DFT results

Within HSE06, Lu2AsBi (P4/nmm) is found to have a cell volume per atom of 30 Å^3/atom.
CoAl3 (P63/mmc) (+0.75% uniaxial strain along [0001]) was studied in MEAM (force field), where its cell volume per atom equals 15 Å^3/atom.
Within HSE06, CdHg2S2Se (Cmc21) is found to have a cell volume per atom of 27 Å^3/atom.
Within EAM (force field), Ti6Fe5Al (Immm) (at 8 GPa) is found to have a cell volume per atom of 14 Å^3/atom.
Within HSE06, W2Ru7Ni (P3m1) is found to have a cell volume per atom of 14 Å^3/atom.
HfZr2S3Te3 (Cm) (+2.4% (001) biaxial strain) was studied in rev-vdW-DF2, where its cell volume per atom equals 27 Å^3/atom.
AuBiTe (C2/c) (+1.6% (001) biaxial strain) was studied in r2SCAN, where its cell volume per atom equals 30 Å^3/atom.
4Hb-tantalum disulfide was studied in r²SCAN+D3(BJ), where its cell volume per atom equals 19 Å^3/atom. In the lab, TaS2 (Fmm2) shows a volume of 35.06 Å³/atom (diffraction).
Within r2SCAN, Mg4Pt2PdZn (R-3m) is found to have a cell volume per atom of 16 Å^3/atom.
Within PBEsol, Cr3WB4 (Pc) (+2.4% biaxial strain in the (001) plane) is found to have a cell volume per atom of 9 Å^3/atom.
Within PET-OMat-S (machine-learned potential), AuPd4In (Cmmm) is found to have a cell volume per atom of 17 Å^3/atom.
CsCdCoH6 (P312) (at a pressure of 3 GPa) was studied in AM05, where its cell volume per atom equals 12 Å^3/atom.